compound	space group	system	theory	remark	result	experiment
ZnZr4In5	P4/mmm	-	HSE	-	average DOS within approximately ±0.2 eV of the Fermi level 0.471 states/eV per atom	-
Hf2Si	I4/mcm	-	LDA	-	E_form -0.79 eV per atom	formation enthalpy = -190 kJ/mol (298 K)
C4H4N8O2	P21/c	ε_[001] = +1.2%, uniaxial	HISS	-	calculated band gap 4.05 eV	-
SrCaTi2N4	P4mm	-	GGA-PBEsol	doubtful	static relative permittivity 35.4	-
SnO	Pca21	uniaxial [100] strain of +3%, laterally clamped	r²SCAN+rVV10	-	calculated minimum direct energy gap 2.058 eV	unstrained SnO (P4/nmm): smallest direct gap = 2.5 eV
Ge	C2/m	-	GFN1-xTB (tight binding)	-	volume per atom 25.8 Å^3/atom	Ge (Fd-3m): volume = 22.63 Å³/atom (298 K, diffraction)
Pd3NiGe4	Pm	-	r²SCAN	-	theoretical density 8.969 g/cc; mean distance to the closest neighbouring atom 2.445 angstrom; a-axis lattice constant 5.645 angstrom; lattice parameter b 3.554 angstrom; unit-cell parameter c 6.169 angstrom; β angle of the conventional unit cell 90.06 deg	-
SnHfBr6	C2/m	-	SCAN	doubtful: it includes the strain energy of another functional's geometry	E_form -1.39 eV per atom	-
PdPtSe2O6	P-1	ε_[001] = -3%, uniaxial	HSE	-	calculated band gap 2.45 eV	-
Ti4CoCu3	Pmm2	-	PET-OMat-S (machine-learned potential)	-	lowest optical-branch frequency at the BZ center (negative for an imaginary mode) 96.23 cm⁻¹	-
Pt2Mo-type VNi2	Immm	+3.6% biaxial strain in the (001) plane, other dimensions held	HISS	-	calculated band gap 0.00 eV	-
SrAu3Ga	I4mm	-	PBEsol+D3(BJ)	-	average DOS within approximately ±0.2 eV of the Fermi level 0.422 states/eV per atom	-
CuCN2	R-3m	-	r²SCAN	-	a-axis lattice constant 3.163 angstrom; unit-cell parameter c 13.96 angstrom; theoretical density 4.265 g/cc; mean distance to the closest neighbouring atom 1.457 angstrom; d_min(N–first shell) 1.233 angstrom; longest center-to-vertex distance in the N coordination polyhedron 1.233 angstrom	-
Ag3VSSe3	R3m	-	GGA-PBEsol	-	Debye temperature Θ_D from the average sound velocity 162.4 K	-
Pb3Cd2S2Te3	Cm	-	PET-OMAD-S (machine-learned potential)	-	lowest optical-branch frequency at the BZ center (negative for an imaginary mode) 34.42 cm⁻¹	-
LaCu2Ga	R-3m	-	PET-OMat-S (machine-learned potential)	-	shear modulus (VRH average) 31.67 GPa; E_VRH 83.12 GPa; total-energy difference E − E_P63/mmc 4.15 meV per atom; Poisson's ratio from the Hill-averaged bulk and shear moduli 0.312; aggregate compressional wave velocity V_P 4.045 km/s; polycrystalline shear wave velocity 2.114 km/s	-